{"formula": "ordered GeTe₀.₅Se₀.₅", "sg": "P6₃mc", "xc": "r²SCAN+rVV10", "bulk modulus K [GPa]": 31, "experimental value": "GeTe0.5Se0.5 (alloy, R3m): bulk modulus = 43 GPa (synchrotron powder XRD in a diamond anvil cell)"}